DFT results

crystal & symmetry & case & method & remark & magnetic moment [μB per atom] & experiment \\
\hline
ZrNi4Sb & F-43m & +2.4% biaxial strain in the (001) plane, other dimensions held & SOGGA & - & 0.16 & - \\
MnO & R$\bar{3}$m, #166 & -3.6% (0001) biaxial strain & r²SCAN & - & 0.00 & - \\
Co3IrN & Pm-3m & - & PBEsol+SOC & - & 0.92 & - \\
In$_2$SmO$_4$Cl & P4/mmm & fixed SmBi$_2$O$_4$Cl cell & r²SCAN & - & 0.62 & - \\
V3GaC & Pm-3m & - & TPSS & - & 0.33 & - \\
FeAu & R$\bar{3}$m, #166 & alternating spin-up and spin-down (10$\bar{1}$1) planes & r²SCAN & - & 0.00 & - \\
Pt$_2$FeCo & Imm2, #44 & - & GGA-PBEsol & - & 1.37 & - \\
MnVSe$_3$ & P2$_1$/m, #11 & +2.25% (001) biaxial strain & HSE12s & - & 0.00 & - \\
C$_6$H$_6$Cl$_6$FeO$_9$Ru$_2$ & P$\bar{1}$, #2 & - & optB88-vdW & - & 0.13 & - \\
NbMo2Se4Te2 & P-6m2 & - & TM & - & 0.08 & - \\
CrVF$_6$ & R$\bar{3}$, #148 & in the CrMoF$_6$ lattice & GGA-PBEsol & - & 0.62 & - \\
VPt$_2$Al$_4$ & R$\bar{3}$m, #166 & - & GGA-PBEsol & not the ground state & 0.00 & - \\
CrV$_2$NbN$_4$ & I$\bar{4}$m2, #119 & - & GGA-PBEsol & doubtful & 0.17 & - \\
ZrV$_2$Se$_4$Te$_2$ & P3m1, #156 & ferromagnetic order & LDA & - & 0.22 & - \\
Fe$_2$WCSn & P4/mmm, #123 & -2% (001) biaxial strain & mBEEF & - & 0.74 & - \\
TiFe$_4$Ir & F$\bar{4}$3m, #216 & all spins aligned parallel & GGA-PBEsol & - & 1.09 & - \\
HfFe$_2$Pd$_9$ & P4/mmm, #123 & +1% (110) biaxial strain & HSE & - & 0.76 & - \\
MnRe$_2$O$_8$ & P$\bar{3}$m1, #164 & +1.5% (0001) biaxial strain & rVV10 & not the ground state & 0.45 & - \\
MnGa$_4$ & Im$\bar{3}$m, #229 & - & v2-sregTM & not the ground state & 0.16 & - \\
Ni$_5$Si & C2/m, #12 & in the Cu$_5$Si lattice & WC & - & 0.17 & - \\
TaMoCo$_3$Al$_3$ & Pmm2, #25 & - & AM05 & - & 0.15 & - \\
SrRuS$_3$ & Pnma, #62 & - & HSE & - & 0.40 & - \\
Ta$_2$Ir$_5$Mn & Amm2, #38 & - & r²SCAN & - & 0.39 & - \\
Mn$_6$S$_4$SeTe & Cm, #8 & - & GGA-PBEsol & not the ground state & 2.32 & - \\
L21 MnCo$_2$Si & - & +1.6% (001) biaxial strain & GGA-PBEsol & - & 1.25 & unstrained MnCo2Si (L2_1 full Heusler, Fm-3m): saturation moment per atom 1.268 μB (4 K, neutron diffraction) \\
Fe$_8$Co$_3$Pt$_2$Ni$_3$ & Amm2, #38 & - & GGA-PBEsol & - & 1.76 & - \\
CoNi12Au3 & P4/mmm & - & GGA-PBEsol & - & 0.53 & - \\
Mn2Ge & P63/mmc & +1.5% biaxial strain in the (0001) plane & GGA-PBEsol & - & 1.42 & - \\
orthorhombic Al$_2$NiIrCo$_4$ & Cmmm & - & r2SCAN-L & - & 0.60 & - \\
MnSe & Cmcm, #63 & - & r²SCAN & not the ground state & 2.50 & - \\
Ti$_2$CrN$_3$ & I4/mmm, #139 & -2.25% (001) biaxial strain & HSE & - & 0.28 & - \\
LaEu2Al6Ge6 & P-31m & - & GGA-PBEsol & - & 0.93 & - \\